DFT results

With r2SCAN, we obtain for Al2 Hg1 O4 (Fd-3m) an energy of formation of -2.4 eV per atom.

With r2SCAN, we obtain for Al3 Na2 O6 Pt1 (R-3m) an energy of formation of -2.6 eV per atom.

With r2SCAN, we obtain for Ca1 O6 Si1 Te1 (P312) an energy of formation of -2.3 eV per atom.

Calculations on Ba4 In1 O1 (Cmcm) with vdW-DF3-opt2 yield an energy of formation of -1.1 eV per atom.

With r2SCAN, we obtain for Cd1 O2 Sr1 (I4₁/amd) an energy of formation of -2.1 eV per atom.

With r²SCAN+U, we obtain for RhVO₄ (rhodium vanadate) (P-42₁m) (spin polarization neglected) an energy of formation of -1.8 eV per atom.

With r2SCAN, we obtain for Cd1 Hg1 In2 (P4/mmm) an energy of formation of 0.0 eV per atom.

With HSE06, we obtain for C1 Cs1 N3 (P-1) an energy of formation of -0.1 eV per atom.

With r2SCAN, we obtain for SbCl₃ (antimony(III) chloride) (R-3c) an energy of formation of -0.9 eV per atom. Measurements on SbCl3 (Pnma) find a formation enthalpy of -380 kJ/mol, or -0.99 eV per atom.

With r2SCAN, we obtain for Ba1 Ga1 Mg1 Na1 S2 Se2 (P-4) an energy of formation of -1.5 eV per atom.

Calculations on Cs28 Hg1 P14 Zn7 (R-3) with HSE06 yield an energy of formation of -0.4 eV per atom.

With r2SCAN, we obtain for B4 Ti1 V2 (Immm) an energy of formation of -1.0 eV per atom.

Calculations on Mg3 Mo3 N10 W2 (R3m) with r2SCAN yield an energy of formation of -0.9 eV per atom.

Calculations on O16 Sr2 Zr7 (P-1) with r2SCAN yield an energy of formation of -3.6 eV per atom.

Calculations on Tb5YN4 (P-3m1) with r2SCAN yield an energy of formation of -1.5 eV per atom.

With r2SCAN, we obtain for Gd1 Na1 O6 Ti2 (Cmcm) an energy of formation of -3.3 eV per atom.